First-principles data

Calculations on triclinic Si7Ge5P16 (space group P1, No. 1) with DD-r²SCANH yield a calculated band gap Eg of 1.2 eV.

When Cr2N (P-31m) is measured, the band gap is 0 eV (metallic, no gap). Calculations on β-dichromium nitride (space group P-31m, No. 162) with DFT (PBEsol) yield a calculated band gap Eg of 0.0 eV.

With DFT (r2SCAN), we obtain for monoclinic InHgBi2P2 (space group Pm, No. 6) (keeping the InHgBi2As2 lattice) a calculated band gap Eg of 0.0 eV.

With r²SCAN0, we obtain for orthorhombic InAl3P3As (space group Pmm2, No. 25) (keeping the GaAl3P3As lattice) a calculated band gap Eg of 2.8 eV.

Calculations on V4RhAu3 (space group I4/mmm) with HSE12 yield a calculated band gap Eg of 0.0 eV.

Experiment gives GaP (P63mc) a band gap of 2.19 eV (nanostructure, film, 10 K, photoluminescence excitation). Calculations on 2H-gallium phosphide (+2.4% isotropic strain within the (10-10) plane) with hybrid DFT (HSE06) yield a calculated band gap Eg of 1.9 eV.

With r²SCAN+rVV10, we obtain for orthorhombic Sn4SiGe5 (space group Imm2, No. 44) (-3% isotropic strain within the (010) plane) a calculated band gap Eg of 0.0 eV.

Experiment gives unstrained SnS (Pnma) a band gap of 1.1 eV. With ωB97X, we obtain for alpha-tin monosulfide (+2.4% isotropic strain within the (010) plane) a calculated band gap Eg of 5.5 eV.

Calculations on tetragonal MgAg2SbS4 (space group I-42m, No. 121) with DFT (r2SCAN) yield a calculated band gap Eg of 0.0 eV.

With optB88-vdW, we obtain for tetragonal Hf4RuCo (space group I422, No. 97) a calculated band gap Eg of 0.0 eV.

When unstrained SnSe2 (P-3m1) is measured, the band gap is 1.2 eV (300 K, optical absorption). With DFT (r2SCAN), we obtain for tetragonal SnSe2 (tin diselenide) (space group I-42d, No. 122) (under uniaxial strain of -3% in the [110] direction) a calculated band gap Eg of 1.6 eV.

Calculations on trigonal CsLiCdS2 (space group P3m1, No. 156) with RS-DDH yield a calculated band gap Eg of 3.0 eV.

Calculations on tetragonal Mg2CdZn2Se5 (space group I-4m2, No. 119) (keeping the Mg2CdZn2S5 lattice) with DFT (LDA) yield a calculated band gap Eg of 1.9 eV.

When GaN (F-43m) is measured, the band gap is 3.28 eV (zincblende, 0 K). Calculations on cubic gallium nitride with hybrid DFT (HSE06) yield a calculated band gap Eg of 3.0 eV.

With HSE12, we obtain for tetragonal AuIn3As2Te2 (space group P-4m2, No. 115) a calculated band gap Eg of 0.2 eV.

Calculations on CdCN2 (space group R-3m) (+0.8% biaxial strain in the (11-20) plane) with DFT (r2SCAN) yield a calculated band gap Eg of 2.7 eV.